DFT results

crystal; symmetry; case; method; remark; result; experiment
Sc3Al2N5; C2/m; (100) surface, 8.8 Å film; r2SCAN meta-GGA; -; VBM depth below vacuum 4.1 eV; -
β-tin(IV) nitride(0001) slab; -; 3.5 Å thick; PBE+D3; doubtful: it includes the strain energy of another functional's geometry; surface energy 0.9 J/m^2; -
MgZn3O4; Cm; substitutional Mn impurity at the Zn site (MnZn) (site 1 of 3), doped at 1 in 12, biaxially strained by -2.4% in the (11-20) plane; DFT (PBEsol); -; energy of substitution 0.6 eV; -
ScInGa2O6; P-3m1; -; DFT (PBEsol); -; "directionally averaged hole effective mass (harmonic mean) 2.181 m_0; G_H 80.40 GPa; Hill-averaged Young's modulus 211.5 GPa; C11 290.0 GPa; C12 152.1 GPa"; -
GaN; -; (110) film, about 8 Å thick, with Al for the outermost Ga; HSE06@PBE; -; VBM depth below vacuum 6.3 eV; -
Y2GeSiO7; Cm; neutral antisite Ge on the Si sublattice (GeSi), 55 atoms per supercell, pure elements as reference; r²SCAN+D3(BJ); doubtful: it includes the strain energy of another functional's geometry; E_form 3.7 eV; -
WMo2S3Se3; Cm; -; MACE-MPA-0+D3(BJ) (machine-learned potential); -; softest optical mode frequency at q = 0 (negative if unstable) 92.03 cm^-1; -
CaMnSi; P4/nmm; -; DFT (PBE); -; "DOS within ~0.4 eV of E_F 0.710 states/eV per atom; spin polarization ratio near the Fermi energy -20.04 %; maximum spin magnetic moment on a single atom 2.111 μB"; ordered moment = 3.27 μB (powder, for Mn, neutron diffraction)
ScSbGa2YN5; Imm2; -; DFT (PBEsol); -; DOS within ~0.4 eV of E_F 0.195 states/eV per atom; -
W3MoS6Se2; Cm; -; SevenNet-l3i5+D3(BJ) (machine-learned potential); without LO-TO splitting; top zone-centre optical mode 425 cm^-1; -
WRuN; P4/nmm; -; MACE-MPA-0 (machine-learned potential); -; E_form -0.1 eV atom⁻¹; -
In3GaTeSe3; P3m1; -; MACE-MPA-0+D3(BJ) (machine-learned potential); -; "G_H 14.55 GPa; Hill-averaged Young's modulus 37.13 GPa; C11 66.04 GPa; C12 24.55 GPa; C13 11.33 GPa; C33 36.90 GPa"; -
In4GaBi5(100) slab; I-4m2; 4.8 Å thick; r2SCAN meta-GGA; -; calculated bandgap 0.7 eV; -
Re2WMoTe8; Pm; -; DFT-LDA; doubtful: it includes the strain energy of another functional's geometry; ΔH_mix relative to W3MoTe8 (Pm) and Re3MoTe8 (Pm) -7.961 meV per atom; -
ScVSi2; Pmc21; -; PET-OMat-S (machine-learned potential); without LO-TO splitting; top zone-centre optical mode 449 cm^-1; -
zinc-blende cuprous bromide; -; -; GLLB-SC; -; calculated minimum vertical band gap 2.144 eV; band gap = 2.98 eV (zincblende)
PtPd3Si4; Cmc21; -; r2SCAN meta-GGA; -; E_form -0.6 eV atom⁻¹; -
Sn3GeO8; Immm; -; HSE06@PBE; -; "calculated largest eigenvalue gap in the neighborhood of the Fermi level 2.324 eV; calculated energy separation between the highest filled and lowest empty states 2.324 eV"; -
Ti4CN3(110) slab; P4/mmm; 8.5 Å thick; DFT-LDA; -; DOS within ~0.2 eV of E_F 0.376 states/eV per atom; -
Ta2PdS6; C2/m; -; DFT-LDA; -; DOS within ~0.4 eV of E_F 0.154 states/eV per atom; -
NbMoSe4; Pmmn; sheet, 2 layers; vdW-DF2; -; WF 5.9 eV; -
In3P2As; Cm; -; rSCAN; doubtful: it includes the strain energy of another functional's geometry; E_form -0.4 eV atom⁻¹; -
Lu2CaS4; I41/amd; -; HSE06@PBE; -; "calculated largest eigenvalue gap in the neighborhood of the Fermi level 3.716 eV; calculated energy separation between the highest filled and lowest empty states 3.716 eV"; -
Nb4As3P; C2; substitutional Se impurity at the As site (SeAs) (site 2 of 2), 1 of 12 replaced; r2SCAN meta-GGA; -; energy of substitution 0.0 eV; -
GaAl3N4; Pm; substitutional O impurity at the N site (ON) (site 2 of 4), 1 of 16 replaced; HSEsol; -; "calculated largest eigenvalue gap in the neighborhood of the Fermi level 3.098 eV; calculated energy separation between the highest filled and lowest empty states 0.602 eV; total magnetic moment per cell 0.988 μB; maximum spin magnetic moment on a single atom 0.126 μB"; Al0.75Ga0.25N (alloy, wurtzite, P63mc): band gap = 5.25 eV (film, 300 K, deep-UV photoluminescence)
NaAgO(110) slab; F-43m; 6.0 Å thick; r2SCAN meta-GGA; -; calculated minimum vertical band gap 0.621 eV; -
Al3AsP2; P3m1; neutral antisite Al on the P sublattice (AlP) (site 2 of 2), 24 atoms per supercell, pure elements as reference; r2SCAN meta-GGA; doubtful; E_form 4.4 eV; -
KLaTi2O6(100) slab; I-42m; 8.2 Å thick; DFT-LDA; -; EA 4.2 eV; -
Ge11Si3; P1; substitutional Sb impurity at the Ge site (SbGe) (site 6 of 11), 1 of 22 replaced; PET-MAD-S 1.6 (machine-learned potential); -; energy of substitution 0.7 eV; -
TaNb; -; (100)-oriented film, ~10 Å thick ({100} of the parent cubic lattice); r2SCAN meta-GGA; -; DOS within ~0.2 eV of E_F 0.814 states/eV per atom; -
PtCoO2; R-3m; N substituting for O, 25% N; DFT (PBEsol); -; "total magnetic moment per cell 0.625 μB; maximum spin magnetic moment on a single atom 0.394 μB"; -
Sn2Ge2Se5S3; -; nanosheet; PET-OMat-S (machine-learned potential); -; E_form -0.2 eV atom⁻¹; -